DFT results

Q: What does PBEsol give for a neutral Rh-on-Fe antisite in Fe2RhPd (space group P4/mmm) (32-atom cell, from the pure elements)?
A: The formation energy is 0.2 eV.

Task: estimate the r²SCAN result for the (010) surface plane of orthorhombic rubidium niobium sulfide (RbNbS$_{3}$) (space group Cmc2$_{1}$, orthorhombic) (12.1 Å film).
Answer: electron affinity (EA) 4.7 eV

Q: What does HISS give for neutral $\mathrm{Pd_{In}}$ in tetragonal strontium palladium indium silicide (SrPd$_{2}$InSi) (space group P4/nmm, tetragonal) (30-atom cell)?
A: The density of electronic states g(E) within roughly 0.4 eV on either side of the Fermi level is 0.403 states/eV per atom.

Q: What does PBEsol give for neutral $\mathrm{V_{Li}}$ in cubic lithium strontium ruthenium oxide (LiSr$_{2}$RuO$_{6}$) (space group Fm$\bar{3}$m, cubic) (40-atom cell, from the pure elements)?
A: The formation energy is 4.7 eV.

Task: estimate the PBEsol result for the (11$\bar{2}$0) surface plane of rhombohedral copper sulfide (CuS$_{2}$) (space group R$\bar{3}$m, rhombohedral) (12.7 Å film).
Answer: work function φ 5.1 eV

Q: What does r²SCAN give for tetragonal intermetallic CaIn$_{2}$Ga$_{2}$ (space group I4/mmm, tetragonal)?
A: The density of electronic states g(E) within roughly 0.2 eV on either side of the Fermi level is 0.245 states/eV per atom.

Task: estimate the r²SCAN result for $\mathrm{Cd_{Ga}}$ (site 1 of 3) in orthorhombic intermetallic La$_{4}$Ga$_{3}$Sn (space group Pmm2, orthorhombic) (1 in 12).
Answer: density of electronic states g(E) within roughly 0.4 eV on either side of the Fermi level 0.895 states/eV per atom

Q: What does HSE12s give for the (001) surface plane of monoclinic barium tantalum nitride (Ba$_{2}$TaN$_{3}$) (space group C2/c, monoclinic) (19.7 Å film)?
A: The calculated minimum vertical band gap is 2.852 eV.

Task: estimate the MN15 result for monoclinic Ir$_{2}$BiAsS$_{2}$ (space group P2$_{1}$, monoclinic).
Answer: calculated band gap 3.4 eV

Q: What does PBEsol give for Rb2TeCl2Br4 (space group I4/m)?
A: The enthalpy of formation is -1.2 eV atom⁻¹.

Q: What does HSE12s give for tetragonal lanthanum palladium gold germanide (La$_{2}$PdAu$_{3}$Ge$_{4}$) (space group P4mm, tetragonal)?
A: The density of electronic states g(E) within roughly 0.4 eV on either side of the Fermi level is 0.326 states/eV per atom.

Q: What does r²SCAN give for the (11$\bar{2}$0) surface plane of trigonal Al$_{2}$BPAs$_{2}$ (space group P3m1, trigonal) (9.4 Å film)?
A: The electron affinity (EA) is 4.4 eV.

Task: estimate the optPBE-vdW result for rhombohedral intermetallic Fe$_{2}$Co$_{3}$ (space group R$\bar{3}$m, rhombohedral) (remark: not the ground state).
Answer: calculated band gap 0.0 eV

Task: estimate the r²SCAN result for double perovskite LiLa$_{2}$ReO$_{6}$.
Answer: volume 13 Å3/atom

Q: What does r²SCAN give for neutral $\mathrm{V_{Ag}}$ (site 1 of 2) in monoclinic barium silver oxide (Ba$_{4}$Ag$_{2}$O) (space group P2$_{1}$/m, monoclinic) (28-atom cell)?
A: The density of electronic states g(E) within roughly 0.4 eV on either side of the Fermi level is 0.720 states/eV per atom.

Q: What does TM give for neutral $\mathrm{V_{Se}}$ (next to 3 Cr and 1 Zn) in rhombohedral zinc chromium gallium selenide (Zn$_{2}$Cr$_{3}$GaSe$_{8}$) (space group R$\bar{3}$m, rhombohedral) (28-atom cell) (remark: not the ground state; doubtful: the moment doesn't fit the electron count, so bands are partly filled on this k-mesh)?
A: The calculated E$_{gap}$ (HOMO-LUMO) is 0.000 eV.

In the lab, W0.4Mo0.6S2 (alloy, P63/mmc) shows an optical gap of 1.83 eV (film, 5.2 nm, A exciton peak in optical transmission).
Task: estimate the HISS+SOC result for a 2D slab of monoclinic ordered W$_{0.4}$Mo$_{0.6}$S$_{2}$ (space group Cm, monoclinic) (2 layers).
Answer: calculated minimum vertical band gap 2.053 eV

Q: What does HSE06 give for orthorhombic intermetallic Ag$_{3}$InSn$_{2}$ (space group Cmcm, orthorhombic) (remark: doubtful: it includes the strain energy of another functional's geometry)?
A: The enthalpy of formation is 0.0 eV atom⁻¹.

Task: estimate the r²SCAN+D3(BJ) result for neutral $\mathrm{V_{Al}}$ in cubic intermetallic Zn$_{7}$Al (space group Fm$\bar{3}$m, cubic) (32-atom cell, Al-rich) (remark: doubtful).
Answer: formation energy 0.5 eV

Q: What does MS-B86bl give for tetragonal intermetallic VPd$_{2}$Ag (space group P4/mmm, tetragonal)?
A: The density of electronic states g(E) within roughly 0.4 eV on either side of the Fermi level is 0.840 states/eV per atom.

Task: estimate the r²SCAN result for $\mathrm{Li_{Na}}$ (site 1 of 2) in rhombohedral potassium sodium lanthanum chloride (KNa$_{2}$LaCl$_{6}$) (space group R3, rhombohedral) (1 in 6).
Answer: unit-cell parameter a 7.175 angstrom, cell length c 19.40 angstrom, mean distance between the dopant and its 6 nearest neighbours 2.702 angstrom and per-atom volume change ΔV/V$_{0}$ -1.954 %

Task: estimate the r²SCAN+rVV10 result for the (10$\bar{1}$0) surface plane of hexagonal RhB (5.8 Å film).
Answer: density of electronic states g(E) within roughly 0.2 eV on either side of the Fermi level 0.198 states/eV per atom

Task: estimate the LDA result for the (001) surface plane of tetragonal intermetallic Nb$_{2}$Mo (space group I4/mmm, tetragonal) (14.6 Å film) (remark: doubtful: it includes the strain energy of another functional's geometry).
Answer: γ$_{surf}$ 3.0 J m⁻²

Task: estimate the r²SCAN+rVV10 result for $\mathrm{Co_{Ni}}$ in L21 VNi$_{2}$Al (1 in 16) (remark: doubtful).
Answer: ΔE$_{sub}$ 0.0 eV

Q: What does AM05 give for monoclinic intermetallic Mg$_{2}$Au$_{2}$Ag$_{3}$ (space group C2/m, monoclinic)?
A: The density of electronic states g(E) within roughly 0.2 eV on either side of the Fermi level is 0.259 states/eV per atom.

Q: What does HSE06 give for the (11$\bar{2}$0) surface plane of rhombohedral CdCN$_{2}$ (space group R$\bar{3}$m, rhombohedral) (5.3 Å film)?
A: The electron affinity (EA) is 2.3 eV.

Task: estimate the MACE-MPA-0 (machine-learned potential) result for the (100) surface plane of orthorhombic intermetallic MoPd$_{2}$ (space group Cmcm, orthorhombic) (8.2 Å film).
Answer: γ$_{surf}$ 1.9 J m⁻²

Q: What does r²SCAN give for orthorhombic ruthenium aluminum germanide (Ru$_{4}$Al$_{5}$Ge) (space group Cmmm, orthorhombic)?
A: The theoretical density is 7.517 g cm⁻³, the mean distance to the closest neighbouring atom is 2.546 angstrom, the unit-cell parameter a is 4.341 angstrom, the lattice constant b is 14.32 angstrom, the cell length c is 4.349 angstrom and the mean interatomic distance between aluminum and its 14 nearest neighbouring atoms is 2.775 angstrom.

Q: What does HSE06 give for neutral $\mathrm{Al_{i}}$ in orthorhombic gallium aluminum arsenide (Ga$_{4}$Al$_{3}$As$_{7}$) (space group Imm2, orthorhombic) (28-atom cell)?
A: The calculated E$_{gap}$ (HOMO-LUMO) is 0.000 eV.

Task: estimate the PET-OMat-S (machine-learned potential) result for Pt substituting for Co (12-fold site) in Co2Al5 (space group P63/mmc) (1 in 8).
Answer: ΔE$_{sub}$ -0.9 eV

Q: What does LDA give for the (110) surface of Ti2GaGe3 (space group Amm2) (7.7 Å film)?
A: The work function φ is 4.5 eV.

Task: estimate the PET-OMat-S (machine-learned potential) result for the (100) surface plane of tetragonal ordered ZnS$_{0.4}$Te$_{0.6}$ (space group I$\bar{4}$m2, tetragonal) (4.1 Å film).
Answer: γ$_{surf}$ 0.2 J m⁻²